Simulation summary

HSEsol run on D023 hafnium trialuminide finished: formation energy = -0.46 eV/atom [observed: formation enthalpy = -148 kJ/mol (powder, 300 K, high-temperature direct drop calorimetry)]
optB88-vdW run on rhombohedral praseodymium aluminate finished: formation energy = -3.57 eV/atom
DFT (r2SCAN) run on inverse Heusler CoFe₂Ga finished: lattice parameter a = 5.736 Å
r²SCAN0 run on hexagonal gallium(II) sulfide finished: C33 = 16.0 GPa, C44 = 4.7 GPa, C66 = 46.5 GPa [observed: C33 = 36 GPa, C44 = 8 GPa, C66 = 44.3 GPa (Brillouin scattering by Polian et al.)]
mBJ run on Ba₃GeS₅ in No. 62, after r2SCAN+rVV10 structural relaxation finished: computed energy gap = 2.80 eV [observed: band gap = 3.0 eV (orthorhombic, single crystal)]
r²SCAN+D4 run on Bi2CdS4 in C2/m finished: computed minimum direct band gap = 1.83 eV
BLYP run on cubic scandium oxide in No. 206 (remark: of the electrons alone, at long wavelengths) finished: refractive index n = 2.13, birefringence magnitude = 0.000 [observed: refractive index = 1.9943 (single crystal, at 589.3 nm, small-prism refractometry)]
PBE+D3 run on AlB2-type VB2 in P6/mmm finished: bulk modulus B_0 = 302 GPa [observed: bulk modulus = 322 GPa]
revTPSS run on cubic perovskite barium zirconate finished: C33 = 316 GPa, C44 = 86.0 GPa, C66 = 86.0 GPa
r²SCAN-L run on FeB-type titanium monosilicide in No. 62 finished: atomic volume = 14.7 Å³/atom
DFT (LDA) run on HoN in Fm-3m finished: lattice parameter a = 4.778 Å [observed: a = 4.865 Å (powder)]
r²SCAN+D3 run on mercury chromium sulfide in No. 227 (remark: D3 may have made this false) finished: spin moment at the Cr site = 2.78 Bohr magnetons [observed: ordered moment = 2.7 μB (for Cr, 1.5 K, neutron powder diffraction)]
mTASK run on ZnAs2 in P21/c, on the r2SCAN structure finished: computed energy gap = 1.03 eV [observed: band gap = 0.98 eV (300 K, exciton line in transmission plus binding energy)]
DD-r²SCANH with spin-orbit coupling run on orthorhombic silver chromate, using the r²SCAN-relaxed structure finished: computed energy gap = 2.62 eV [observed: band gap = 1.75 eV]
revTPSS run on bismuthinite (bismuth sulfide) in No. 62 finished: formation energy = -0.41 eV/atom [observed: formation enthalpy = -143.1 kJ/mol, or -0.2966 eV/atom (298 K, tabulated standard enthalpy of formation)]
BLYP run on NaCl-type ytterbium telluride finished: lattice parameter a = 6.466 Å [observed: a = 6.366 Å (diffraction)]